{"formula": "ordered InP0.4Sb0.6", "sg": "R3m", "case": "-2.25% biaxial (11-20) strain at constant perpendicular cell length", "xc": "PET-MAD-S 1.6+D3(BJ) (machine-learned potential)", "energy difference ΔE with respect to the unstrained lattice [meV/atom]": 12.33, "⟨σ_∥⟩ (tension positive) [GPa]": -3.019}
{"formula": "β-tin elemental silicon", "sg": "I41/amd", "case": "uniaxial [110] strain of -2.4%", "xc": "GFN1-xTB (tight binding)", "DOS within ~0.2 eV of E_F [states/eV per atom]": 0.520, "average electron speed at the Fermi level [10⁵ m/s]": 8.061, "energy difference ΔE with respect to the unstrained lattice [meV/atom]": 5.046, "uniaxial normal stress (compression negative) [GPa]": -3.947}
{"formula": "NbCoNiSi2", "sg": "I-4m2", "case": "using the HfCoNiSi2 cell parameters", "xc": "GGA-PBEsol", "magnetization M [Bohr magnetons per atom]": 0.17}
{"formula": "Sr3Ca3V5O15", "sg": "P1", "xc": "PBE+U", "magnetization M [Bohr magnetons per atom]": 0.27}
{"formula": "GdYPt2Sb2", "sg": "R3m", "xc": "PET-OMat-S (machine-learned potential)", "second-order elastic constant C44 [GPa]": 45.72, "Voigt-Reuss-Hill Poisson ratio ν_VRH": 0.293, "longitudinal sound speed in the polycrystalline material [km s⁻¹]": 4.003, "transverse sound velocity v_t of the polycrystalline aggregate [km s⁻¹]": 2.165, "Debye temperature Θ_D from the average sound velocity [K]": 247.9}
{"formula": "ZrSnS2Se2", "case": "two-dimensional crystal, biaxial in-plane strain ε = +3%", "xc": "GGA-PBEsol", "IP [eV]": 6.10}
{"formula": "ordered Ti0.25Hf0.75SeTe", "sg": "P3m1", "case": "using the TiPt3Se4Te4 cell parameters", "xc": "LDA", "DOS within ~0.4 eV of E_F [states/eV per atom]": 0.323}
{"formula": "K4HgAs2", "sg": "R-3m", "xc": "LDA", "volume per atom [Å^3/atom]": 34.9, "experiment": "volume = 37.93 Å³/atom (diffraction)"}
{"formula": "ordered Ge0.25Si0.75", "sg": "P3m1", "case": "uniaxial [0001] strain of +0.8%", "xc": "GFN1-xTB (tight binding)", "energy difference ΔE with respect to the unstrained lattice [meV/atom]": 0.644, "uniaxial normal stress (compression negative) [GPa]": 1.139}
{"formula": "alpha-manganese monosulfide", "case": "-1.2% (001) biaxial strain", "xc": "MACE-MPA-0 (machine-learned potential)", "remark": "not the ground state", "energy difference ΔE with respect to the unstrained lattice [meV/atom]": 1.975, "⟨σ_∥⟩ (tension positive) [GPa]": -1.640}
{"formula": "TiO2", "sg": "Fd-3m", "xc": "r2SCAN+D3(BJ)-ATM", "remark": "without LO-TO splitting", "highest optical phonon frequency at Γ [cm⁻¹]": 1013, "experiment": "TiO2 (P42/mnm): highest zone-centre phonon = 828 cm⁻¹ (300 K, polarised Raman)"}
{"formula": "PdPt3Ge2Si2", "sg": "Pm", "xc": "rev-vdW-DF2", "remark": "doubtful: it includes the strain energy of another functional's geometry", "formation enthalpy [eV per atom]": -0.54}
{"formula": "ZrNbTi2O8", "sg": "C222", "xc": "revPBE", "magnetization M [Bohr magnetons per atom]": 0.04}
{"formula": "Fe5Co4Pd", "sg": "P4/mmm", "case": "-1% (001) biaxial strain", "xc": "vdW-DF-C09", "magnetization M [Bohr magnetons per atom]": 2.11}
{"formula": "Zn3S2Se", "sg": "I-4m2", "xc": "r²SCAN", "harmonic mean of the directional hole effective masses [m₀]": 0.380}
{"formula": "WC-type hafnium monosulfide", "xc": "HSE", "calculated bandgap energy [eV]": 0.00}